F4 O2 Rb2 Te1 in I4/m, -2.4% uniaxial strain along [001], other dimensions held by HSE12 -> calculated band gap 5.84 eV
Li4SrAs2 in R-3m by DFT (PBEsol) -> bulk modulus 39 GPa
Mg3 S2 Se1 Te3 Zn3 in Cm, +2% uniaxial strain along [010], other dimensions held by PET-OMat-S (machine-learned potential) -> energy relative to the unstrained cell 2.492 meV/atom, uniaxial stress, positive in tension 1.456 GPa
Cd1 In1 O4 Sc1 in R3m by DFT (PBEsol) -> lowest optical phonon at the zone centre (negative if imaginary) 55.63 cm⁻¹
β-GaSe in P63/mmc by rVV10 -> volume 25.5 Å³/atom [expt.: volume = 24.24 Å³/atom (diffraction)]
NbB2 (niobium diboride) in Pmmn by DFT (PBEsol) -> formation energy -0.26 eV/atom [expt.: NbB2 (P6/mmm): formation enthalpy = -255.9 kJ/mol (298 K, fluorine bomb calorimetry)]
Mg3 S4 Zn1 in Cmmm by DFT (PBEsol) -> volume 17.0 Å³/atom
Ag1 Al1 Mg2 Se4 in I-42m, +2.4% biaxial strain in the (001) plane by PET-OMAD-S (machine-learned potential) -> energy relative to the unstrained cell 3.896 meV/atom, mean in-plane stress, positive in tension 0.998 GPa
Cd3 Te4 Zn1 in P3m1 by WC -> calculated band gap 0.54 eV
Fe3N (triiron nitride) in P6322 by HSE06 hybrid DFT (remark: doubtful) -> volume 11.3 Å³/atom [expt.: volume = 10.58 Å³/atom (diffraction)]
Ba1 Ca1 S2 in P63/mmc by DD-RSH-CAM -> calculated smallest direct gap 4.258 eV
Sn1 Ti5 in Cmmm by GAM -> volume 17.9 Å³/atom